First-principles data

Within DFT (PBEsol), K4HCl2Br (space group P2/m, monoclinic) is found to have a volume of 30.3 Å³ per atom. Within WC, Au2AsPO8 (space group C2, monoclinic) (remark: doubtful: it relaxed to a cell whose proportions differ from the given one's by over 8%) is found to have a volume of 15.4 Å³ per atom. Within r2SCAN+D3(BJ)-ATM, calcium carbide-III is found to have a volume of 16.0 Å³ per atom. In the lab, CaC2 (P-1) shows a volume of 16.32 Å³/atom (diffraction). Within PET-MAD-S 1.6 (machine-learned potential), Sr4N2HCl (space group R-3m, rhombohedral) is found to have a volume of 21.5 Å³ per atom.